First-principles data

## 4H-SiC [P63mc], -0.8% biaxial strain in the (11-20) plane
EDIP (force field) results
cell volume per atom: 10.3 A^3/atom
expt.: unstrained SiC (27-layer polytype, R3m): volume 10.34 Å³/atom (diffraction)

## layered perovskite Na2La2Ti3O10, under 2 GPa
PBEsol results
me*: 0.58 m0

## PdAs6H12O4 [C2/m]
HSEsol results
theoretical direct gap Eg,dir: 1.762 eV

## ideal β-cristobalite silicon dioxide, under 4.5 GPa
HSE06 results
theoretical VBM–CBM gap: 7.20 eV
expt.: SiO2 (phase not stated) at ambient pressure: band gap 9.0 eV (300 K)

## Li2ScBiS4 [C2/m]
GW (G₀W₀@PBE) results
theoretical VBM–CBM gap: 2.65 eV

## FePt2Ni3 [P4/mmm, #123], -1% biaxial strain parallel to (001)
PET-OMat-S (machine-learned potential) results
strain-induced change in total energy: 1.698 meV per atom
mean in-plane stress (negative in compression): -2.219 GPa

## HgBe3S2Se2 [Pmm2, #25], -2% biaxial strain parallel to (010)
PBEsol results
strain-induced change in total energy: 7.615 meV per atom
mean in-plane stress (negative in compression): -3.271 GPa

## Mg5S4Se [R3m]
PBE results
hole effective mass (harmonic mean over directions): 0.718 m0